Simulation summary

AM05+U run on Gd3ScO (Pm-3m), at 1.5 GPa (remark: not the ground state) finished: density of electronic states g(E) within roughly 0.2 eV on either side of the Fermi level = 0.913 states/eV per atom, spin polarization P close to the Fermi level = -15.92 %, highest spin moment of any atom = 7.004 Bohr magnetons
SOGGA run on CsInTe2 (C2, monoclinic) finished: mh* (harmonic average over directions) = 0.389 m_0
optPBE-vdW run on HfZrSb (C2/c, monoclinic) finished: density of electronic states g(E) within roughly 0.4 eV on either side of the Fermi level = 0.700 states/eV per atom, formation energy referenced to the I4/mmm phases of Zr2Sb and Hf2Sb = -0.602 meV atom⁻¹
DFT-LDA run on Hf4N (Pm-3m, cubic) finished: density of electronic states g(E) within roughly 0.2 eV on either side of the Fermi level = 0.806 states/eV per atom
HSE06 hybrid DFT run on MgYZn2Ga (I-4m2, tetragonal) finished: volume = 19.6 Å³/atom
MS1 run on Ca4BiTeSBr (I-4m2) finished: calculated VBM–CBM gap = 1.55 eV
r2SCAN meta-GGA run on TiIr7 (Fm-3m) finished: lowest ω_opt(Γ) (< 0 if imaginary) = 102.1 1/cm
PET-MAD-S 1.6+D3(BJ) (machine-learned potential) run on Be2Zn2Se3S (Cm, monoclinic) finished: volume = 18.7 Å³/atom
HISS run on TaNiSi (F-43m, cubic), +2% isotropic strain within the (001) plane finished: calculated VBM–CBM gap = 0.00 eV
PET-OMat-S+D3(BJ) (machine-learned potential) run on chalcopyrite CuAlSe2 (I-42d) finished: volume = 21.3 Å³/atom [experiment: volume 21.54 Å³/atom (diffraction)]
r2SCAN+D3(BJ) run on LiAuF4 (I4/mcm, tetragonal) finished: ΔHf = -1.87 eV atom⁻¹
r2SCAN meta-GGA run on Ti2Pt2NiCuAl2 (P-4m2, tetragonal) (remark: without LO-TO splitting) finished: highest-frequency Γ mode without LO–TO splitting = 337 1/cm